Computed values

GGA-PBEsol gives WCu2O4 (P-1) a calculated largest spacing between adjacent energy levels near the Fermi level of 1.115 eV and a calculated gap between the highest occupied and lowest unoccupied levels of 1.115 eV. Measurements on WCu2O4 (P1) find a band gap of 1.97 eV (powder, diffuse reflectance).
GGA-PBEsol predicts that NiVBaP2 (I-4m2) has a net spin moment of 0.19 μB per atom.
GGA-PBEsol gives a sheet of Pt2SSe3 (remark: doubtful) a CBM depth below vacuum of 4.57 eV.
HSE06 hybrid DFT gives the (10-11) Au2Ca4Ge surface (R-3m) (slab thickness = 8.6 Å) an electron work function of 2.62 eV.
r2SCAN meta-GGA gives NaTePO5 (P-1) an atomic volume of 13.1 Å3/atom.
DD-r2SCANH predicts that 2H-copper aluminum dioxide (P63/mmc) has a calculated largest spacing between adjacent energy levels near the Fermi level of 3.965 eV and a calculated gap between the highest occupied and lowest unoccupied levels of 3.965 eV.
PET-MAD-S 1.6 (machine-learned potential) predicts that InCuAuY (F-43m) has an E_f of -0.56 eV per atom.
TASK gives Sb(Ni) in wolframite-type nickel(II) molybdate (P2/c) (1-in-4 replacement) a calculated largest spacing between adjacent energy levels near the Fermi level of 0.268 eV and a calculated gap between the highest occupied and lowest unoccupied levels of 0.000 eV. Measurements on undoped NiMoO4 (P2/c) find a band gap of 1.7 eV (polycrystal, 295 K, optical reflectance edge).
vdW-DF2 gives the (100) Ru2NdGe2 surface (I4/mmm) (slab thickness = 6.3 Å) (remark: doubtful: it includes the strain energy of another functional's geometry) a surface energy σ of 1.40 J/m2.
vdW-DF-C09 predicts that a sheet of Sr2SeBr2 (R-3m) (2 layers) has a cleavage energy of 0.24 J/m2.
r2SCAN+D3(BJ)-ATM gives neutral Cl(N) in Sr2N2Cl (C2/c) (30-atom supercell, referenced to the pure elements) a ΔE_f of 0.58 eV.
r2SCAN meta-GGA gives Pt(Cu) in CuNiSc (I4mm) (1-in-9 replacement) a unit-cell parameter a of 3.208 Å, a lattice parameter c of 8.392 Å, a mean dopant–neighbour distance over the 14 closest atoms of 2.872 Å and a volumetric strain based on volume per atom of 0.969 %.
r2SCAN meta-GGA gives the (101) InRh2Ta2 surface (I4/mmm) (slab thickness = 9.3 Å) an electron work function of 4.14 eV.
SCAN+rVV10 gives neutral Sr(Pt) (4-fold site) in Pt4Sr2Si3 (C2) (cell size N_atoms = 36) (remark: doubtful: the cells may differ in a second way, such as a distortion that only some of them made, so their differences needn't come from the stated change) a DOS within ~0.4 eV of E_F of 0.428 states/eV per atom.
rSCAN gives AgSrO2 (C2/m) a calculated energy gap of 0.82 eV.
GGA-PBEsol gives the (110) BiLaO2Se surface (P21/m) (slab thickness = 10.3 Å) a surface energy σ of 0.56 J/m2.
HISS predicts that neutral N(P) in Al2In2N3P (Pm) (cell size N_atoms = 32) has a DOS within ~0.4 eV of E_F of 0.003 states/eV per atom.
r2SCAN+SOC predicts that the (100) Nb2TaC3 surface (P4/nmm) (slab thickness = 7.9 Å) (remark: doubtful) has a DOS within ~0.2 eV of E_F of 0.377 states/eV per atom.
MS-B86bl predicts that the (110) InHf5 surface (P4/mmm) (slab thickness = 8.8 Å) has a DOS within ~0.2 eV of E_F of 1.120 states/eV per atom.
MS1 gives MoTiN (P4/nmm) (remark: doubtful: it includes the strain energy of another functional's geometry) an E_f of -1.07 eV per atom.
DFT-LDA gives the (0001) PdPt3 surface (P63/mmc) (slab thickness = 4.6 Å) (remark: doubtful: it includes the strain energy of another functional's geometry) a surface energy σ of 1.82 J/m2.
r2SCAN meta-GGA predicts that Cl(S) (site 1 of 2) in Cu2MgSiS3Se (Cm) (1-in-15 replacement) has a M_tot per cell of 1 Bohr magnetons and a max. atomic spin moment m_s of 0.263 Bohr magnetons.
PET-OMAD-S+D3(BJ) (machine-learned potential) gives Rb2ZnGe (Cmcm) an atomic volume of 31.1 Å3/atom.
HSE06 hybrid DFT gives the (100) CoSc2Si2 surface (P4/mbm) (slab thickness = 9.1 Å) a DOS within ~0.2 eV of E_F of 0.530 states/eV per atom.